- face-centered cubic Pt: PET-OMat-S (machine-learned potential) V/N 15.6 Å³/atom; vs experiment: volume 15.09 Å³/atom (diffraction)